Simulation summary

- OsPtSb$_{6}$ (C2/m): r2SCAN+rVV10 formation enthalpy -0.26 eV per atom
- AgNi(CN)$_{4}$ (Cmcm): HSE calculated bandgap energy 2.39 eV
- Rb$_{4}$BaI$_{6}$ (R$\bar{3}$c): HSE calculated bandgap energy 4.73 eV
- SrW$_{5}$B$_{18}$ (P3m1): r²SCAN mean atomic volume 10.0 Å^3/atom
- MgCdGe$_{2}$P$_{4}$ (I$\bar{4}$): HSE06 with spin-orbit coupling where it matters, averaged at 300 K, over all directions average hole effective mass (HSE06) 0.49 m_0
- α-vanadia (Pmmn): r2SCAN+U formation energy of a surface O vacancy 1.89 eV
- MgZnTe2 (Pmn21): r2SCAN+rVV10 G-modulus 18 GPa, tensile modulus 47 GPa
- Sc$_{2}$MgN (P6$_{3}$/mmc), nonmagnetic calculation: r²SCAN density ρ 2.98 g/cm3, E$_{coh}$ 4.70 eV per atom, DOS at E$_{F}$ 1.064 per eV per atom
- Ti$_{2}$ZnN (Cmcm), H at an interstitial site: r²SCAN H binding energy (one added atom) 0.40 eV, ΔV on adding one H atom 1.2 Å^3, change in total cell magnetisation on addition of one hydrogen atom 0.00 Bohr magnetons
- BiCu3S4 (Pmn21), (010) surface: r²SCAN energy of hydrogen adsorption with the regularized-restored SCAN (r²SCAN) functional -0.33 eV, OOH adsorption energy (r2SCAN) 4.102 eV, E$_{ads}$(H) − E$_{ads}$(OOH) (r²SCAN) -4.43 eV
- B1 hafnium(III) nitride, (210) facet: r2SCAN+rVV10 work function Φ 2.94 eV; vs experimental value: HfN (Fm-3m): work function = 3.7 eV
- Ag3BiTe3 (R-3): r2SCAN+rVV10 bulk modulus B$_{0}$ 39 GPa
- CsAlTe$_{3}$ (P2$_{1}$/c), neutral Al vacancy, Al-rich chemical potentials: r²SCAN defect formation energy 2.67 eV
- CsMgI3 (P63/mmc): HSE calculated bandgap energy 4.05 eV; vs experimental value: band gap = 4.8 eV (CsNiCl3 type, approximate value)
- NbMoN (P4/nmm): r²SCAN mean atomic volume 12.4 Å^3/atom
- LaCuOS (P4/nmm): r²SCAN calculated bandgap energy 1.94 eV; vs experimental value: band gap = 3.1 eV
- Cu$_{3}$AsS$_{4}$ (P$\bar{4}$3m): r²SCAN formation enthalpy -0.28 eV per atom; vs experimental value: Cu3AsS4 (phase not stated): formation enthalpy = -172.2 kJ/mol, or -0.2231 eV/atom (298 K, EMF)
- BaPdSn$_{3}$ (I4mm), (112) facet: RPBE RPBE molecular adsorption energy of CO$_{2}$ -0.13 eV
- VW$_{2}$O$_{8}$ (C2/m): r2SCAN+rVV10 (remark: the magnetic order is undecided) maximum local moment m$_{max}$ 0.76 Bohr magnetons, spontaneous magnetization 0.08 T, absolute DOS spin polarization at E$_{F}$ 100 %, ferromagnetic stabilization energy relative to the lowest competing magnetic order 1 meV per magnetic atom
- Sr$_{2}$FeIrO$_{6}$ (P$\bar{1}$), neutral O vacancy, O-rich chemical potentials: r²SCAN defect formation energy 3.20 eV
- Cu$_{2}$AlBSe$_{4}$ (I$\bar{4}$): r2SCAN+rVV10 formation enthalpy -0.45 eV per atom
- MnCo$_{4}$ (I4/m): r²SCAN formation enthalpy 0.02 eV per atom
- SrAl(HAsO$_{4}$)(AsO$_{4}$)·2H$_{2}$O (P2$_{1}$), (10$\bar{2}$) facet: r2SCAN+rVV10 ionization potential 7.14 eV
- CuIn$_{2}$PSe$_{2}$ (I$\bar{4}$m2), (001) facet: the study of adsorption in HSE06+D4 (starting from r2SCAN's structures) energy change on hydrogen adsorption using the HSE06 hybrid functional with Grimme's D4 dispersion 1.43 eV